DFT results

| Formula | Symmetry | System | Theory | Remark | Result | observed |
|---|---|---|---|---|---|---|
| HfZrMo4N6 | R3 | +0.8% biaxial strain in the (0001) plane | PBE | - | lattice parameter a 5.117 Å; c 17.27 Å; volumetric mass density 9.384 g cm⁻³; nearest-neighbor distance averaged over all atoms 2.213 Å; minimum distance from Mo to its nearest neighbors 2.199 Å; longest Mo–neighbour distance in the first coordination sphere 2.254 Å | - |
| cesium silver aluminum bromide (Cs2AgAlBr6) | Fm-3m | - | LDA | - | conduction-band effective mass 0.20 m0 | - |
| HfNbCN | P4/mmm | +0.5% biaxial strain in the (001) plane | SevenNet-0 (machine-learned potential) | - | strain-induced change in total energy 1.169 meV per atom; mean in-plane normal stress in the tension-positive convention 3.183 GPa | - |
| hafnium niobium titanium oxide (HfNbTi2O8) | Cmm2 | at a pressure of 10 GPa | PBEsol | - | lattice parameter a 6.519 Å; b-axis lattice constant 6.583 Å; c 6.022 Å; volumetric mass density 6.363 g cm⁻³; nearest-neighbor distance averaged over all atoms 1.958 Å; minimum distance from O to its nearest neighbors 1.920 Å | - |
| platinum molybdenum sulfide (PtMoS4) | P2/m | - | PBE | doubtful: it includes the strain energy of another functional's geometry | formation energy -0.32 eV per atom | - |
| ordered MgSe0.25Te0.75 | P3m1 | (0001) biaxial strain, ε = -1.5% | PW91 | - | calculated band gap 1.97 eV | - |
| FeB-type TiSi | - | - | MACE-MPA-0 (machine-learned potential) | - | volume per atom 14.7 Å3/atom | - |
| CdBaAsF | P4/nmm | +1% uniaxial deformation along [001] | PBEsol | - | conduction-band effective mass 0.25 m0 | - |
| beryllium zinc selenide (BeZn2Se3) | Immm | - | MACE-MPA-0 (machine-learned potential) | - | minimum optical phonon frequency ω_min at the Γ point (imaginary modes negative) -285.2 1/cm | - |
| Hf3GeO8 | Pmm2 | at a pressure of 3 GPa | PBEsol | - | longest Ge–neighbour distance in the first coordination sphere 1.942 Å; (V − V_0)/V_0 -1.633 % | - |
| ordered In0.5Ga0.5Se | R3m | ε_biax = +2% in the (0001) plane, all other strains zero | PET-MAD-S 1.6+D3(BJ) (machine-learned potential) | - | strain-induced change in total energy 6.916 meV per atom; mean in-plane normal stress in the tension-positive convention 1.926 GPa | - |
| ordered In0.5Ga1.5O3 | Cm | - | PBE+D4 | - | calculated direct band gap 1.610 eV | In0.5Ga1.5O3 (alloy, monoclinic beta-Ga2O3 type (dominant), C2/m): band gap 4.55 eV (film) |
| ordered AlP0.5As0.5 | R-3m | - | PBEsol | - | formation energy -0.30 eV per atom | - |
| Pb2SbNbO6 | P4/mmm | - | MACE-MPA-0 (machine-learned potential) | - | minimum optical phonon frequency ω_min at the Γ point (imaginary modes negative) -180.9 1/cm | - |
| GeSi2 | C2/c | (001) biaxial strain, ε = -3.6% | LDA | - | volume per atom 19.0 Å3/atom | - |
| iridium vanadium niobium oxide (IrV2NbO8) | Cmmm | - | revPBE | - | DOS within ~0.4 eV of E_F 0.294 states/eV per atom; spin polarization P close to the Fermi level 54.54 %; largest single-site spin moment (m_max) 0.821 μ_B | - |
| MoSSe | P3m1 | -1.5% biaxial strain in the (0001) plane | PBE+D3(BJ) | - | lattice parameter a 3.161 Å; c 24.93 Å; volumetric mass density 6.372 g cm⁻³; nearest-neighbor distance averaged over all atoms 2.444 Å; minimum distance from Se to its nearest neighbors 2.506 Å; longest Se–neighbour distance in the first coordination sphere 2.513 Å | MoSSe (P3m1): a = 3.25 Å (film, 1 layer, 13 K, STM height profile) |
| scandium bismuth aluminum oxide (ScBiAl2O6) | R32 | - | PBEsol | - | formation energy -2.71 eV per atom | - |
| Cd3SeTe2 | Imm2 | - | LDA | - | conduction-band effective mass 0.05 m0 | - |
| CuAgYBaO5 | P4mm | (001) biaxial strain, ε = +1% | PBE | - | lattice parameter a 4.015 Å; c 7.868 Å; volumetric mass density 6.255 g cm⁻³; nearest-neighbor distance averaged over all atoms 2.169 Å; minimum distance from Y to its nearest neighbors 2.438 Å; longest Y–neighbour distance in the first coordination sphere 2.441 Å | - |
| zirconium tungsten nitride (ZrW5N6) | C2/m | - | MACE-MPA-0 (machine-learned potential) | - | Hill-averaged shear modulus G_H 89.80 GPa; VRH Young's modulus 247.5 GPa; ν_H 0.378; isotropic aggregate V_P 5.761 km s⁻¹; S-wave velocity of the polycrystalline material 2.553 km s⁻¹; Θ_D (elastic) 385.8 K | - |
| ordered VW0.5Mo0.5S4 | P-6m2 | -2% uniaxial deformation along [1-100] | PBE+D3(BJ) | - | lattice parameter a 3.103 Å; c 23.73 Å; volumetric mass density 5.290 g cm⁻³; nearest-neighbor distance averaged over all atoms 2.356 Å; minimum distance from S to its nearest neighbors 2.325 Å; longest S–neighbour distance in the first coordination sphere 2.405 Å | - |
| diamond cubic Sn | - | - | LAK | - | DOS within ~0.2 eV of E_F 0.035 states/eV per atom; Hill-averaged shear modulus G_H 23.71 GPa; VRH Young's modulus 58.19 GPa; C11 58.15 GPa; C12 24.24 GPa; C44 29.69 GPa | C11 69 GPa (cubic, single crystal), C12 29.3 GPa (inelastic neutron scattering), C44 36.2 GPa (semiconducting form); Sn (I41/amd): shear modulus 20 GPa; Sn (tetragonal (white tin), I41/amd): Young's modulus 53 GPa |
| titanium selenide (TiSe2) | - | two-dimensional structure | MS2 | - | electron affinity 5.58 eV | - |